[r²SCAN] K2LaAu2Se2 (R-3m): signed spin polarisation of the current (majority +, minority −) = 0.0 %, minimum plasma frequency over all directions = 0.05 eV, ħω_p (largest principal component) = 3.26 eV, ρ0λ = 78.3 10⁻¹⁶ Ω m², ρ0λ along the optimal transport axis = 52.2 10⁻¹⁶ Ω m², Fermi velocity = 11.30 10⁵ m/s
[r²SCAN] ZnY2N2S (P63/mmc): ΔEf = -1.6 eV per atom
[PBEsol with the coupling to phonons] ThSbAs (I4/mmm): γ = 2.80 mJ/(mol K²)
[HSE] Be2BO5Cl (C2): calculated E_gap = 5.3 eV
[r²SCAN] Zn2LiRbTe3 (Ama2): magnetization M = 0.0 μ_B/atom
[r2SCAN+rVV10] USb2O6 (C2/m): magnetization M = 0.0 μ_B/atom
[r2SCAN+rVV10] InLiI (P4/nmm): magnetization M = 0.0 μ_B/atom
[HSE] CrMgN2 (R-3m): calculated E_gap = 0.0 eV
[r²SCAN] Be8Sc3Si2P6 (P-3m1): r2SCAN square-wire resistivity ρ (w = 8 nm, T = 300 K) = 70.8 micro-ohm cm
[r2SCAN+rVV10] VO(OH)2 (C2/c): ΔEf = -1.9 eV per atom
[r²SCAN] Al3Na4Ge3O12I sodalite: atomic volume = 17 A^3/atom; vs experimental value: volume 16.79 Å³/atom (diffraction)
[r²SCAN] Cu4TiS4 (I-42m): magnetization M = 0.0 μ_B/atom